Calculated properties

Task: estimate the MACE-MPA-0 (machine-learned potential) result for Sn₂TiPbO₆ (P4mm) (remark: doubtful: it relaxed to a cell whose proportions differ from the given one's by over 8%).
Answer: energy of formation -2.00 eV/atom

Q: What does vdW-DF2 give for PbGe₃Te₄ (Pm3̄m)?
A: The energy of formation is -0.17 eV/atom.

Task: estimate the DFT-PBEsol result for CdSrSc₄O₈ (P3̄1m) (remark: without LO-TO splitting).
Answer: top optical phonon 857 cm-1

Task: estimate the DFT-PBEsol result for Ba₂AuN (R3m) (remark: without LO-TO splitting).
Answer: top optical phonon 338 cm-1

Q: What does DFT-PBEsol give for Au₂TaSe (R3̄m)?
A: The lowest optical phonon at the zone centre (negative if imaginary) is 36.16 cm⁻¹.

Q: What does DFT-PBEsol give for Zr₃TiO₈ (I4̄2m) (remark: doubtful)?
A: The mean electron mass is 2.76 m_e.

Q: What does DFT-PBEsol give for HfMo₂CrN₄ (P3m1)?
A: The reflectance at 589 nm is 63.19 %, the refractive index at 589 nm is 2.675, the extinction coefficient at 589 nm is 3.945, the refractive index at 193 nm is 2.302 and the extinction coefficient at 193 nm is 1.825.

Task: estimate the DFT-PBEsol result for PtF2 (P42/mnm) (remark: doubtful: a missing or small moment may come from starting with too little spin, or none).
Answer: density of states within about 0.2 eV of the Fermi level 0.714 states/eV per atom

Q: What does r2SCAN+rVV10 give for Sr₃CaO (Pm3̄m)?
A: The density of states within about 0.2 eV of the Fermi level is 0.503 states/eV per atom.

Q: What does DFT-PBEsol give for Sr₂TiPtO₆ (Fm3̄m)?
A: The median energy of the optical transitions is 5.560 eV.

Task: estimate the r2SCAN+D3(BJ) result for C₅₂H₄₆O₄ (P1̄) (under 2 GPa pressure) (remark: doubtful: the cell isn't fully relaxed).
Answer: volume 8.1 Å³/atom
Measurements on C52H46O4 (P-1) at ambient pressure find a volume of 9.51 Å³/atom (100 K, diffraction).

Q: What does DFT-PBEsol give for MnV₅B₈ (C2)?
A: The shortest distance from B to its first shell of neighbours is 1.727 Å and the longest distance from B to its first shell of neighbours is 1.755 Å.